With r²SCAN+rVV10, we obtain for tetragonal Dy2O2Te(103) on top of orthorhombic BaTiO3(010) a work of separation of 1.44 J/m2, a shortest interfacial contact distance of 2.07 angstrom and an interface dipole Δ of 0.340 eV.
Calculations on P-6m2 NbN(10-11) on Pnma Ni2Si(101) with r²SCAN+rVV10 yield a work of separation of 3.96 J/m2, a shortest interfacial contact distance of 2.10 angstrom and an interfacial contact potential of -0.784 eV.
With a dielectric-dependent hybrid with spin–orbit coupling, we obtain for Ba0.5Pb0.5TiO3/SrSn0.25Ti0.75O3 on GdScO3(001) (remark: this method failed a lab check: barrier for electrons) a conduction band step from Ba0.5Pb0.5TiO3 to SrSn0.25Ti0.75O3 of 0.256 eV.
Calculations on Mg0.25Zn0.75O/Cd0.0625Zn0.9375O on GaN(10−10) with HSE06 with spin–orbit coupling (remark: this method failed a lab check: barrier for holes) yield a valence band step from Cd0.0625Zn0.9375O to Mg0.25Zn0.75O of -0.273 eV.
Calculations on R-3m RbSmS2(10-11) on I-42d CuGaSe2(110) with r²SCAN+rVV10 with HSE06 band edges (remark: 4f levels left out) yield a valence band step from CuGaSe2 to RbSmS2 of -1.06 eV and a conduction band step from CuGaSe2 to RbSmS2 of 0.661 eV.
Calculations on layered LiNbO2(0001) on a TiO2(101) [I4_1/amd] substrate with r²SCAN+rVV10 with HSE06 band edges yield a valence band step from TiO2 to LiNbO2 of 3.26 eV and a conduction band step from TiO2 to LiNbO2 of 2.02 eV.
With r²SCAN+rVV10, we obtain for AgMg(110) on NbN(110) (rock salt structure) an interface distance d_int of 2.26 angstrom.
Calculations on MAX-phase Ti2AlN with DFT (r2SCAN) yield a modulus of elasticity in shear of 130 GPa and an E of 311 GPa. Experimentally, it has a shear modulus of 124 GPa (MAX phase, hexagonal) and a Young's modulus of 277 GPa (ultrasonic pulse echo).
Calculations on TiN(001) on Zr-terminated SrZrO3(010) with r²SCAN+rVV10 with HSE06 band edges yield a Schottky barrier Φ_n of 1.08 eV.
With r²SCAN+rVV10, we obtain for hexagonal NbSi2(10-11) on top of cubic La(100), coincidence cell 3 a work of separation of 2.67 J/m2, a shortest interfacial contact distance of 2.84 angstrom and an interfacial contact potential of 1.81 eV.
Calculations on orthorhombic Rb2S5(001) on a tetragonal Sr3SiO5(101) substrate with r²SCAN+rVV10 with HSE06 band edges yield a valence band step from Sr3SiO5 to Rb2S5 of 0.857 eV and a conduction band step from Sr3SiO5 to Rb2S5 of -2.00 eV.
Calculations on P6/mmm YSi2(10-10) on P63/mmc MoSe2(0001) with r²SCAN+rVV10 yield a shortest interfacial contact distance of 3.05 angstrom and an interface dipole Δ of 0.0754 eV.
Calculations on tetragonal Sn(110) on top of SiO2(100) [I-42d] with r²SCAN+rVV10 yield a shortest interfacial contact distance of 2.07 angstrom.
Calculations on orthorhombic KAs(001) on top of tetragonal FeF2(110) with r²SCAN+rVV10 yield a work of separation of 0.541 J/m2, a shortest interfacial contact distance of 2.56 angstrom and an interface dipole Δ of -1.79 eV.
With r²SCAN+rVV10, we obtain for R-3m RbHoO2(10-14) on Fm-3m K2O(111), fit 2 a work of separation of 0.455 J/m2, a shortest interfacial contact distance of 2.64 angstrom and an interface dipole Δ of 0.502 eV.
Calculations on cubic BP(111)B on top of orthorhombic InGaN2(010) [wurtzite (10-10)] with r²SCAN+rVV10 yield a work of separation of 2.86 J/m2, a shortest interfacial contact distance of 1.36 angstrom and an interface dipole Δ of 0.689 eV.
Calculations on monolayer WSe2 on 1T-TaSe2 with r²SCAN+rVV10 with HSE06 band edges (remark: this method failed a lab check: a barrier's change between two contacts, against spectra) yield a Schottky barrier Φ_n of 1.47 eV and a Schottky barrier Φ_p of 0.281 eV.
Calculations on trigonal SrMg2As2(0001) on top of hexagonal BN(0001) with r²SCAN+rVV10 yield a work of separation of 0.361 J/m2, a shortest interfacial contact distance of 2.88 angstrom and an interface dipole Δ of 0.878 eV.
Calculations on P63/mmc Hf3Al3C5(0001) on I-42d MgSiAs2(100) with r²SCAN+rVV10 (remark: this method failed a lab check: work of separation) yield a work of separation of 2.04 J/m2.
Calculations on tetragonal Sn(100) on top of monoclinic Ni3Sn4(001), coincidence cell 3 with r²SCAN+rVV10 yield a work of separation of 1.33 J/m2, a shortest interfacial contact distance of 2.55 angstrom and an interfacial contact potential of -0.369 eV.
With DFT (r2SCAN), we obtain for the (11-20) face of hexagonal Laves phase VBe2 a γ_surf of 3.06 J/m2.
Calculations on a vertical GaGeTe/SnS2 heterostructure of monolayers with HSE06 with r²SCAN's spin-orbit shift (remark: unreliable, as it has next to no gap) yield a calculated E_g(SnS2) of 2.46 eV and a calculated E_g(GaGeTe) of 1.58 eV.
With r²SCAN+rVV10, we obtain for Pm-3m NiAl(111) on F-43m GaP(111)B, fit 3 a shortest interfacial contact distance of 2.16 angstrom and an interface dipole Δ of 0.00335 eV.
With r²SCAN+rVV10, we obtain for P-3m1 TiSe2(0001) on C2/m BiSe2(100) a shortest interfacial contact distance of 2.99 angstrom and an interface dipole Δ of 0.131 eV.